Compound; Space group; Functional; Remark; Mean atomic volume [Å3/atom]; experimental value
BaAg2GaSn; P4/nmm; r2SCAN+SOC; -; 25.1; -
Sn2Ga2Au5; P-1, #2; optPBE-vdW; -; 21.3; -
AlMg2NaSeS3; Cm, #8; MACE-MPA-0 (machine-learned potential); -; 24.1; -
PoSe3; Im-3m; HSE06; -; 25.3; -
MgCa2BaSi2O8; P-3, #147; r2SCAN; -; 12.4; volume = 12.38 Å³/atom (diffraction)
TiMo2RuN4; P-3m1; PBEsol; -; 9.7; -
AlFe; Imma, #74; PBEsol; -; 12.2; AlFe (Pm-3m): volume = 12.32 Å³/atom (diffraction)
BaCaY4O8; F-43m; HSE06; -; 16.6; -
ordered Mg1.5Zn0.5Au; P4/mmm, #123; r2SCAN; -; 17.5; -
Rh2Cr2C; R-3m, #166; MACE-MPA-0 (machine-learned potential); -; 11.6; -
HgCd3BeS5; P1, #1; SevenNet-0 (machine-learned potential); -; 23.4; -
HfBaP2; C2/m, #12; r2SCAN+rVV10; -; 24.3; -
ZrTaAu8; Cmmm; EAM (force field); doubtful: it relaxed to a cell whose proportions differ from the given one's by over 8%; 18.1; -
Bi2Ba2S5; C2/m, #12; MACE-MPA-0 (machine-learned potential); -; 30.8; -
ZrCuSi; Pnma; PBEsol; -; 15.1; -
stannite-type HgCu2GeTe4; -; r2SCAN; -; 28.7; -
ZrNb2CrC4; R3m; r2SCAN; doubtful; 11.1; -
AlNb; P4/nmm, #129; SevenNet-l3i5 (machine-learned potential); -; 17.2; -
CsHBr2; I4/mcm, #140; WC; -; 33.3; -
ZnHg3Te4; Pmn21; r2SCAN; -; 33.7; -
Pt3W; I4/mmm, #139; r2SCAN; -; 15.2; -
SnBe2SiSb2As2; P1, #1; MS1; -; 23.4; -
B4C2SeS; I-4, #82; PBEsol; -; 9.2; -
NiPd2Ge4; R-3m, #166; r2SCAN; -; 16.4; -